Calculations on Y$_{3}$Pd$_{2}$Al (P4/mmm) with r2SCAN yield a density of states within about 0.2 eV of the Fermi level of 0.553 states/eV per atom, a Drude plasma energy (mean over directions) of 4.689 eV, a Drude plasma energy (in the basal plane) of 4.886 eV, a Drude plasma energy (along c) of 4.269 eV, a resistivity times mean free path, ρλ (mean over directions) of 13.49 10⁻¹⁶ Ω m² and a resistivity times mean free path, ρλ (in the basal plane) of 12.34 10⁻¹⁶ Ω m².

With r2SCAN, we obtain for SnSi$_{7}$C$_{2}$Ge$_{6}$ (Imm2) a lowest optical phonon at the zone centre (negative if imaginary) of 45.42 cm⁻¹.

With PBEsol+SOC, we obtain for HfNbC$_{2}$ (R3m) (constrained to the TiNbC$_{2}$ lattice) a density of states within about 0.2 eV of the Fermi level of 0.448 states/eV per atom and a mean Fermi velocity of 3.273 10⁵ m/s.

With PBEsol, we obtain for BaCaSe2 (P63/mmc) (on the lattice of BaCaS2) a static permittivity of 10.6.

With PBEsol, we obtain for Ta$_{3}$Pd$_{2}$ (I4/mmm) a calculated band gap of 0.00 eV.

With PBEsol, we obtain for Be$_{2}$Sn$_{2}$PAs$_{3}$ (C2) (+3% equibiaxial strain in (001)) a lowest optical phonon at the zone centre (negative if imaginary) of 82.27 cm⁻¹.

Calculations on Ba2TlInSb2 (Cm) with PBEsol yield a mean distance from Tl to its 3 nearest neighbours of 3.080 Å and a mean distance from In to its 3 nearest neighbours of 3.011 Å.

With HSE06, we obtain for TiV6Ga (Amm2) (remark: doubtful: it includes the strain energy of another functional's geometry) an energy of formation of -0.12 eV per atom.

Calculations on La$_{3}$InS (Pm$\bar{3}$m) with r2SCAN yield a density of states within about 0.2 eV of the Fermi level of 0.585 states/eV per atom.

With HISS, we obtain for KMgCuS2 (P2/c) a calculated band gap of 4.21 eV.

Calculations on Pt$_{3}$Au$_{2}$ (R$\bar{3}$m) (shear strain of +1.5% between the [11$\bar{2}$0] and [0001] directions) with LDA yield a calculated band gap of 0.00 eV.

Calculations on HfIrCo$_{4}$ (F$\bar{4}$3m) with HSE06 yield an energy of formation of -0.34 eV per atom.

With HSE06, we obtain for MnFe$_{2}$ (Cmcm) a density of states within about 0.2 eV of the Fermi level of 0.734 states/eV per atom, a shear modulus (Hill average) of 193.2 GPa, a Young's modulus (Hill average) of 489.1 GPa, a Poisson's ratio (Hill average) of 0.266, a longitudinal speed of sound in a polycrystal of 7.997 km/s and a transverse speed of sound in a polycrystal of 4.518 km/s.

With GFN1-xTB (tight binding), we obtain for rock-salt InAs (Fm-3m) (-3% uniaxial strain along [110]) a volume of 19.5 Å³ per atom. In experiments on unstrained InAs (F-43m), the volume is 27.79 Å³/atom (diffraction).

Calculations on NaIBr$_{2}$ (C2/m) with vdW-DF3-opt1 yield a volume of 35.4 Å³ per atom.

With PBEsol, we obtain for ordered Mo$_{0.375}$W$_{0.625}$ (C2) a resistivity at 300 K of 5.4 μΩ cm.

With r2SCAN, we obtain for strontium orthogermanate (Sr$_{2}$GeO$_{4}$) (Ama2) an energy relative to the P21/c structure of 57.79 meV/atom.

With HSE06, we obtain for ZrNbGe2Sb2 (P4mm) (-1% biaxial strain in the (001) plane) a volume of 19.5 Å³ per atom.

Calculations on IrAsTe (Pmn2$_{1}$) with PBEsol yield a bulk modulus of 148 GPa.

With PBEsol, we obtain for copper dialuminide (CuAl$_{2}$) (Cmmm) an electron-phonon coupling constant λ of 0.446 and an electrons' mean free path at 300 K of 11.82 nm.

With PET-OMAD-S (machine-learned potential), we obtain for Ba$_{2}$MgTe$_{2}$Cl$_{2}$ (I4/mmm) a lowest optical phonon at the zone centre (negative if imaginary) of -54.22 cm⁻¹.

Calculations on LaLuCu$_{2}$O$_{2}$S$_{2}$ (P4mm) with r2SCAN yield a hole mass (harmonic mean over directions) of 0.878 m_e.

With r2SCAN+D3(BJ), we obtain for K$_{3}$NaH$_{2}$O$_{2}$Cl$_{2}$ (Pm) (remark: doubtful: it includes the strain energy of another functional's geometry) an energy of formation of -1.78 eV per atom.

With TASK, we obtain for Cd4SnGeO8 (C2/m) (+0.5% biaxial strain in the (010) plane) a calculated band gap of 1.65 eV.